Calculated properties

NbCoSe<sub>2</sub> [P-4m2] (+2.4% biaxial strain in the (001) plane) was studied in r²SCAN+rVV10, where its volume equals 21.8 Å³ per atom.
CdHg<sub>7</sub>S<sub>6</sub>Se<sub>2</sub> [P3m1] was studied in PBEsol, where its volume equals 26.3 Å³ per atom.
Within r2SCAN, TaNbCo<sub>4</sub> [P-3m1] is found to have a volume of 13.0 Å³ per atom.
Within PBEsol, Nb2Ni5Al [Pmmm] is found to have a volume of 12.7 Å³ per atom.
epsilon-TaN [P-62m] (+2% uniaxial strain along [1-100]) was studied in MACE-MPA-0 (machine-learned potential), where its volume equals 11.2 Å³ per atom. Measurements on unstrained TaN (P-62m) find a volume of 11.34 Å³/atom (diffraction).
Within SG4, Pt4CuAl3 [Pmmm] (at 1.5 GPa) is found to have a volume of 13.8 Å³ per atom.
HfBi<sub>2</sub> [Pnma] was studied in PBEsol, where its volume equals 25.8 Å³ per atom.
Ca<sub>2</sub>Rh [Pnma] was studied in PBEsol, where its volume equals 24.2 Å³ per atom.